DFT results

TaVW2 [P2/m]; SevenNet-0 (machine-learned potential); K_0: 247 GPa
RbCsHOCl [P1], biaxially strained by +1.5% in the (001) plane; HSE06 (remark: without LO-TO splitting); highest optical phonon frequency at Γ: 3862 1/cm
rock-salt BaO; HSE06; computed VBM–CBM gap: 3.19 eV [measured: band gap = 3.8 eV (cubic, 300 K)]
BaSrC4 [P-1]; PBEsol; average electronic part of the relative permittivity: 3.732; mean long-wavelength refractive index: 1.932
Sr2H3Br [P-3m1]; DD-r2SCANH; computed VBM–CBM gap: 4.03 eV
Al2Ca3As4 [C2/c], biaxially strained by -1.2% in the (010) plane; PBEsol; volume: 23.2 Å³/atom
pyrite-type CdO2; PBEsol+D3(BJ); computed VBM–CBM gap: 1.37 eV
AuTa [P4/nmm]; PET-OMAD-S (machine-learned potential) (remark: without LO-TO splitting); highest optical phonon frequency at Γ: 175 1/cm
FeRuZrSc [F-43m]; PBEsol; volume: 15.6 Å³/atom
NaYSe2 [P-3m1]; PET-OMat-S+D3(BJ) (machine-learned potential); volume: 25.1 Å³/atom
Cu2IrMg [P4/mmm]; WC; volume: 13.2 Å³/atom
MoCaAsO6 [P312]; PBEsol; magnetization M: 0.03 μB per atom
Mo2Ti2GeSi [P4mm]; r2SCAN; computed VBM–CBM gap: 0.00 eV
Zn4Cu3Au [P4/mmm]; LDA (remark: doubtful: it includes the strain energy of another functional's geometry); formation enthalpy: -0.12 eV/atom
MgCaSrS3 [C2/c]; HSE06; average distance from the S site to its 6 nearest neighbors: 2.838 Å
PtMnO4 [I41md]; PBEsol+DMFT; largest persistent d-electron local moment in the paramagnet: 2.941 μB; largest instantaneous d-electron local moment: 3.135 μB
Cd3ZnTe2S2 [Pmm2]; HSE06; ρ_calc: 5.252 g/cc; nearest-neighbor distance averaged over all atoms: 2.553 Å; unit-cell edge length a: 4.342 Å; unit cell dimension b: 8.608 Å; cell parameter along the c axis: 6.107 Å; mean interatomic distance between sulfur and its 4 nearest neighbouring atoms: 2.546 Å
HgCdS2 [C2], biaxially strained by +2.4% in the (010) plane; PET-MAD-S 1.6 (machine-learned potential); strain energy per atom: 5.738 meV atom⁻¹; average in-plane stress (tensile positive): 1.625 GPa
cubic HgTe [F-43m], -1.5% strain applied along the [110] axis; PBEsol (remark: without LO-TO splitting); highest optical phonon frequency at Γ: 112 1/cm [measured: HgTe (zinc blende, F-43m): highest zone-centre phonon = 116 cm⁻¹ (film, 1.5 K, resonant Raman scattering)]
KRbTe [F-43m]; RS-DDH; computed VBM–CBM gap: 3.62 eV
NiFe2Mn2 [I4mm]; MEAM (force field); Voigt–Reuss–Hill shear modulus: 47.64 GPa; VRH Young's modulus: 129.8 GPa; single-crystal elastic constant C11: 252.2 GPa; single-crystal elastic constant C12: 84.85 GPa; single-crystal elastic constant C13: 134.8 GPa; single-crystal elastic constant C33: 200.6 GPa
CaAgSbO4 [I-4]; PBEsol; K_0: 38 GPa
Cu2SiS3 [Cmc21], -3% biaxial strain in the (001) plane, other dimensions held; PBE0-1/3; computed VBM–CBM gap: 3.74 eV [measured: unstrained Cu2SiS3 (Cc): band gap = 2.56 eV (powder)]
CdSc2Si2 [P4/mbm]; SCAN; computed VBM–CBM gap: 0.00 eV
TiMoGe4 [C2/m], on the lattice of VMoGe4; PBEsol; density of states N(E) averaged over approximately E_F ± 0.2 eV: 0.340 states/eV per atom; direction-averaged Drude plasma frequency: 4.749 eV; direction-averaged resistivity scaling figure of merit (ρ_0λ): 14.02 10⁻¹⁶ Ω m²
WCs2O2S2 [C2/c]; PBEsol; volume: 28.4 Å³/atom
Ba4PbTeSe4 [I4/m]; r2SCAN; ρ_calc: 5.444 g/cc; nearest-neighbor distance averaged over all atoms: 3.258 Å; unit-cell edge length a: 10.53 Å; cell parameter along the c axis: 6.609 Å; average distance from the Ba site to its 6 nearest neighbors: 3.333 Å
ZrPd2Al [Immm]; EAM (force field) (remark: doubtful); highest phonon frequency at q = 0 for the cell used in the calculation: 230.9 1/cm
Ca4IrRhAg2N2 [I4/mmm]; PBEsol; volume: 18.7 Å³/atom
Zn2Pb2S3Se [R3m]; HSE06; computed smallest direct gap: 1.847 eV; directional harmonic mean hole mass ⟨1/m_h*⟩⁻¹: 0.744 m₀
VSnSSe3 [Cm]; rVV10 (remark: doubtful: it relaxed to a cell whose proportions differ from the given one's by over 8%); density of states N(E) averaged over approximately E_F ± 0.2 eV: 0.562 states/eV per atom; spin polarization around the Fermi energy: 72.58 %; Voigt–Reuss–Hill shear modulus: 13.98 GPa; VRH Young's modulus: 36.82 GPa; maximum local spin moment: 1.248 μB; Poisson's ratio (Hill): 0.317
VAl2F4 [I4/mmm]; LDA+SOC; magnetization M: 0.32 μB per atom